First-principles data

At the DFT (LDA) level, B2 NiAl (Pm-3m) (+1% uniaxial strain along [110]) shows a V/N of 11.5 Å3/atom. When unstrained NiAl (Pm-3m) is measured, the volume is 11.96 Å³/atom (diffraction).
According to r²SCAN+D4, RbK3Na4S4 (I4mm) (+5.4% shear strain between [100] and [001]) has a mean clamped-ion dielectric constant of 3.265 and a direction-averaged n(0) of 1.807.
At the PET-OMat-S (machine-learned potential) level, Ca1 I3 K1 (R-3) shows a ΔE<sub>f</sub> of -1.69 eV atom⁻¹.
According to LDA (VWN), RbKNaAs (P63mc) (on the lattice of RbKNaSb) has a theoretical band-gap energy of 0.00 eV.